DFT results

Crystal, Space group, Case, Theory, Remark, Work function φ [eV], experiment
Nb1 S1 Se1, P6₃mc, "2D form, 4 layers", r2SCAN, doubtful, 5.78, -
C1 N1 Zr2, R3̄m, "(101̄0)-oriented surface, 4.7 Å film", PBEsol, -, 4.13, -
Br2 Ca2 Cu1 O2, I4/mmm, "2D form, 1 layer", RPBE, -, 5.38, -
beta-tin, -, "(110)-oriented surface, 4.1 Å film", PBEsol, -, 4.51, "Sn (β (white tin), I41/amd): work function = 4.3 eV (photoelectric)"
Pb2SeTe, R-3m, "(11-20) surface, 6.8 Å film", PBE, -, 4.42, -
MoNi, -, "(110) film, about 11 Å thick ({100} on the underlying cubic axes)", revPBE, -, 4.14, -
Al1 Mn2 Sb1 Y2, Amm2, "(010)-oriented surface, 7.9 Å film", PBEsol, -, 3.44, -
O3-sodium cobalt oxide, -, "(112̄0)-oriented surface, 5.8 Å film", PBEsol, -, 3.39, -
Nb1 Pt2, Immm, "(001)-oriented surface, 8.5 Å film", PBE, -, 5.23, -
BaAu2PbO4, C2/m, "(010) surface, 5.7 Å film", r2SCAN, -, 4.79, -
Ge1 Pd1 Pt1 Si1, Pmn2₁, "(100)-oriented surface, 5.4 Å film", r2SCAN+rVV10, -, 4.77, -
Pt3 S1 Se4 Te1, Cm, "(010)-oriented surface, 7.6 Å film", PBEsol, -, 5.01, -
C2 Nb1 W1, P4/mmm, "(110)-oriented surface, 8.8 Å film", PBE, -, 4.00, -
body-centered cubic niobium, -, "(311)-oriented surface, 5.5 Å film", PBEsol, -, 3.69, work function = 4.29 eV ((311) face)
aluminum, Fm3̄m, "(111)-oriented surface, 7.0 Å film", r2SCAN, -, 3.92, "work function = 4.25 eV (fcc, (111) face)"
beta-silver telluride, P2₁/c, "(010)-oriented surface, 8.8 Å film", PBEsol, -, 4.72, -
Nb3 Ru4 Ta1, Cmmm, "(010)-oriented surface, 12.0 Å film", PBE, -, 4.38, -
Al1 Ga1, R3̄m, "(101̄0)-oriented surface, 5.0 Å film", PBE+D3, -, 4.25, -
tungsten, Im3̄m, "(110)-oriented surface, 4.5 Å film", revPBE, -, 4.26, "work function = 5.25 eV (bcc, single crystal, (110) face, field emission retarding potential)"
chromium tetraboride, Immm, "(110)-oriented surface, 9.6 Å film", LDA, doubtful, 5.53, -
Al1 B4 Mg1, Immm, "(100)-oriented surface, 7.6 Å film", LDA, -, 4.96, -
Ba122, -, "(101)-oriented film, about 8 Å thick, with Bi for the outermost As", PBE, "doubtful: the cells may be in different spin or electronic states, so their differences needn't come from the stated change", 3.49, -
C14 Laves phase NbFe2, P63/mmc, "(10-10) surface, 8.1 Å film", PBEsol, -, 4.32, -
Nb1 O4 V1, P4̄2₁m, "(100)-oriented surface, 7.1 Å film", RPBE, -, 5.23, -